When W2Mo2S3Se5 in Pm (+1.2% biaxial strain in the (001) plane) is calculated with HSE06@PBE, the calculated direct band gap is 1.644 eV. When Sn₃ZnO₄ in No. 25 (+2% biaxial strain in the (001) plane) is calculated with PBE0@PBE, the calculated direct band gap is 3.142 eV. When silica in No. 5 is calculated with DFT (LDA), the calculated direct band gap is 6.728 eV. In experiments on SiO2 (P42/mnm), the optical gap is 8.75 eV (single crystal, 290 K, optical absorption threshold). When cubic perovskite yttrium orthoaluminate (at 5 GPa) is calculated with GW (G0W0@PBE), the calculated direct band gap is 5.368 eV.